Within HSE06+BSE, RbBaCl3 (P4/mbm) is found to have a n_BSE(589 nm) of 1.727.

Within G0W0+BSE, AuScO2 (R-3m) is found to have a n_BSE(589 nm) of 2.897.

Within HSE06+BSE, ZnHfO3 (R3c, #161) is found to have a n_BSE(589 nm) of 2.168.

MgAl2GeO6 (P-3m1, #164) (-2.4% biaxial (0001) strain at constant perpendicular cell length) was studied in G0W0+BSE, where its n_BSE(589 nm) equals 1.690.

Within HSE06+BSE, NaHSe (P2_1/m, #11) (under +2.25% shear between [001] and [010]) is found to have a n_BSE(589 nm) of 2.292.

PbHfSiO5 (C2/c) was studied in HSE06+BSE, where its n_BSE(589 nm) equals 2.197.

Within HSE06+BSE, wurtzite-derived BeSiN2 (-1% biaxial strain parallel to (010)) is found to have a n_BSE(589 nm) of 2.142.

SrZn2O3 (Immm) was studied in HSE06+BSE, where its n_BSE(589 nm) equals 2.112.

Within HSE06+BSE, SnBi2ZrO6 (R3, #146) (under +4.5% shear between [0001] and [1-100]) is found to have a n_BSE(589 nm) of 2.859.

Within HSE06+BSE, MgCdS2 (P-4m2) is found to have a n_BSE(589 nm) of 2.474.

Within G0W0+BSE, GaSiO3 (P-31m, #162) (under +1.5% shear between [1-100] and [0001]) is found to have a n_BSE(589 nm) of 1.826.

Within HSE06+BSE, Sr4BaO5 (I4/m, #87) is found to have a n_BSE(589 nm) of 1.982.

β-Be3N2 (-1.5% biaxial strain parallel to (0001)) was studied in HSE06+BSE, where its n_BSE(589 nm) equals 2.207.

Within HSE06+BSE, AlB4N5 (I-4) (+1.5% uniaxial strain along [001]) is found to have a n_BSE(589 nm) of 2.175.

Within HSE06+BSE, m-HfO2 (under +3% shear between [010] and [001]) is found to have a n_BSE(589 nm) of 2.221. When HfO2 (monoclinic, P21/c) is measured, the refractive index is 2.03 (film, at 550 nm, spectroscopic ellipsometry).

Ca3Sn2O7 (I4/mmm, #139) was studied in G0W0+BSE, where its n_BSE(589 nm) equals 1.903.